ordered In₀.₂₅Ga₀.₇₅Se (P3m1) | PBE+D3(BJ) | lattice parameter along the a axis 3.832 angstrom | lattice constant c 16.18 angstrom
pyrite-type PdAs₂, substitutional P impurity at the As site (P_As), substituted fraction x = 1/16 | DFT-r2SCAN | lattice parameter along the a axis 6.010 angstrom | ⟨d_NN⟩ (dopant site, 4-fold coordination) 2.423 angstrom | atomic volume change ΔΩ/Ω_0 -0.879 %
Ba3NBi (Pm-3m), C substituting for N, 25% C | DFT-PBEsol | lattice parameter along the a axis 5.512 angstrom | ⟨d_NN⟩ (dopant site, 6-fold coordination) 2.799 angstrom | atomic volume change ΔΩ/Ω_0 1.023 %
alpha′-Ag₃In (Pm3̄m) | DFT-PBEsol | lattice parameter along the a axis 4.139 angstrom; vs experimental value: a = 4.144 Å (diffraction)
CoWP (Pnma) | DFT-PBE | lattice parameter along the a axis 5.786 angstrom | unit cell dimension b 3.757 angstrom | lattice constant c 6.743 angstrom
Ga8PAs7 (Pm) | DFT-PBEsol | lattice parameter along the a axis 6.872 angstrom | unit cell dimension b 3.975 angstrom | lattice constant c 13.09 angstrom | β (conventional cell) 90.00 deg
Li₂PtSb (F4̄3m) | DFT-PBE | lattice parameter along the a axis 6.361 angstrom | theoretical density 8.537 g/cm^3 | average distance from each atom to its closest neighbor 2.754 angstrom | shortest interatomic distance 2.754 angstrom
orthorhombic SrCuO₂ | DFT-PBE | lattice parameter along the a axis 3.650 angstrom | unit cell dimension b 16.20 angstrom | lattice constant c 3.993 angstrom | theoretical density 5.155 g/cm^3 | average distance from each atom to its closest neighbor 2.050 angstrom | shortest interatomic distance 1.905 angstrom; vs experimental value: a = 3.577, b = 16.342, c = 3.918 Å (orthorhombic zigzag-chain, single crystal, Cmcm setting, on the paper's own axes), density = 5.32 g/cm³ (single crystal, X-ray density)
Zn3S2Se (P3m1) | DFT-PBE | lattice parameter along the a axis 3.916 angstrom | lattice constant c 19.22 angstrom
ordered ZnS₀.₅Se₀.₅ (P4̄m2) | DFT-PBE | lattice parameter along the a axis 3.954 angstrom | lattice constant c 5.588 angstrom
MgGeN₂ (R3̄m) | DFT-PBEsol | lattice parameter along the a axis 2.964 angstrom | lattice constant c 14.92 angstrom
In₃GaN₃As (Pm) | DFT-r2SCAN | lattice parameter along the a axis 6.101 angstrom | unit cell dimension b 3.573 angstrom | lattice constant c 6.303 angstrom | β (conventional cell) 90.29 deg
ScTaInC (P-6m2) | DFT-PBE | lattice parameter along the a axis 3.234 angstrom | lattice constant c 14.83 angstrom
CaZnC₂O₆ (R3̄) | DFT-r2SCAN | lattice parameter along the a axis 4.812 angstrom | lattice constant c 16.01 angstrom; vs experimental value: a = 4.818, c = 16.029 Å (minrecordite)
MgAl (P2/m), substitutional Li impurity at the Mg site (Li_Mg) (13-fold site), Li doping level: 5.56% | DFT-PBEsol | lattice parameter along the a axis 5.036 angstrom | unit cell dimension b 3.054 angstrom | lattice constant c 7.562 angstrom | ⟨d_NN⟩ (dopant site, 13-fold coordination) 3.065 angstrom | atomic volume change ΔΩ/Ω_0 -0.493 %
ordered Ge₁.₅Si₁.₅N₄ (Imm2), substitutional In impurity at the Si site (In_Si) (6-fold site), substituted fraction x = 1/6 | DFT-PBEsol | lattice parameter along the a axis 5.723 angstrom | unit cell dimension b 5.736 angstrom | lattice constant c 8.119 angstrom | ⟨d_NN⟩ (dopant site, 6-fold coordination) 2.140 angstrom | atomic volume change ΔΩ/Ω_0 4.566 %
TaWAs₂ (Pmm2), substitutional Nb impurity at the Ta site (Nb_Ta), Nb doping level: 25% | DFT-r2SCAN | lattice parameter along the a axis 3.381 angstrom | unit cell dimension b 3.391 angstrom | lattice constant c 5.859 angstrom | ⟨d_NN⟩ (dopant site, 6-fold coordination) 2.599 angstrom | atomic volume change ΔΩ/Ω_0 0.087 %
ZnS (Cmc2₁), biaxially strained by -1% in the (101̄0) plane | DFT-PBE | lattice parameter along the a axis 3.808 angstrom | unit cell dimension b 6.716 angstrom | lattice constant c 6.244 angstrom
SnGe₃Si₂N₈ (Pm), substitutional vanadium impurity at the Ge site (site 1 of 3), substituted fraction x = 1/6 | DFT-PBE | lattice parameter along the a axis 8.089 angstrom | unit cell dimension b 3.115 angstrom | lattice constant c 8.192 angstrom | ⟨d_NN⟩ (dopant site, 4-fold coordination) 1.874 angstrom | atomic volume change ΔΩ/Ω_0 0.742 %
GeSiO4 (Pmmm), Fe substituting for Ge (site 1 of 2), 25% Fe | DFT-PBEsol | lattice parameter along the a axis 2.789 angstrom | unit cell dimension b 6.065 angstrom | lattice constant c 6.078 angstrom | ⟨d_NN⟩ (dopant site, 6-fold coordination) 1.846 angstrom | atomic volume change ΔΩ/Ω_0 -0.898 %
HfTi₂N₃ (P3̄m1) | DFT-PBE | lattice parameter along the a axis 3.092 angstrom | lattice constant c 7.492 angstrom | theoretical density 8.464 g/cm^3 | average distance from each atom to its closest neighbor 2.166 angstrom | shortest interatomic distance 2.138 angstrom
InGa₆Sb₇ (Imm2) | DFT-PBEsol | lattice parameter along the a axis 4.367 angstrom | unit cell dimension b 30.56 angstrom | lattice constant c 6.163 angstrom
RuPdSi₄ (R3̄m), substitutional As impurity at the Si site (As_Si) (10-fold site), As doping level: 6.25% | DFT-PBEsol | lattice parameter along the a axis 4.027 angstrom | lattice constant c 19.76 angstrom | ⟨d_NN⟩ (dopant site, 10-fold coordination) 2.715 angstrom | atomic volume change ΔΩ/Ω_0 1.078 %
TiMoN₂ (P3̄m1), biaxially strained by +0.5% in the (0001) plane | DFT-PBE | lattice parameter along the a axis 2.879 angstrom | lattice constant c 5.559 angstrom